Computed values

Ti₆Co₃Al₇ (Pmm2, no. 25), at 15 GPa
functional: r2SCAN
density of states within about 0.4 eV of the Fermi level: 0.715 states/eV per atom
spin polarisation near the Fermi level: -0.49 %
largest spin moment on one atom: 0.886 μB

ZrS₂ (P2₁/c, no. 14)
functional: PET-OMAD-S (machine-learned potential)
volume: 19.8 Å³ per atom

ZnGeN2 (P-6m2), on the lattice of ZnSiN2
functional: PBE+D3(BJ)
density of states within about 0.2 eV of the Fermi level: 0.284 states/eV per atom
mean Fermi velocity: 4.137 10⁵ m/s

LiNiAl2 (Fm-3m), at 2 GPa
functional: PBE
lowest optical phonon at the zone centre (negative if imaginary): 220.4 cm⁻¹

GdNi₂B₂C (I4/mmm, no. 139)
functional: PBEsol
density: 7.994 g/cm³
mean distance to the nearest neighbour: 1.853 Å
lattice constant a: 3.549 Å
lattice constant c: 10.17 Å
mean distance from the Gd site to its 4 nearest neighbours: 2.510 Å
expt.: a = 3.575, c = 10.354 Å (diffraction)

GeSb₂Se₂Te₂ (R3m, no. 160), (0001) plane strained biaxially by +1.6%, remaining dimensions unchanged
functional: rev-vdW-DF2
energy relative to the unstrained cell: 4.549 meV/atom
mean in-plane stress, positive in tension: 1.569 GPa

PtSe₂, sheet
functional: r2SCAN
mean in-plane Young's modulus of the sheet: 75.65 N/m

ordered Cd₀.₅Zn₀.₅S₀.₅Se₀.₅ (P3m1, no. 156)
functional: PBEsol
lowest optical phonon at the zone centre (negative if imaginary): 44.00 cm⁻¹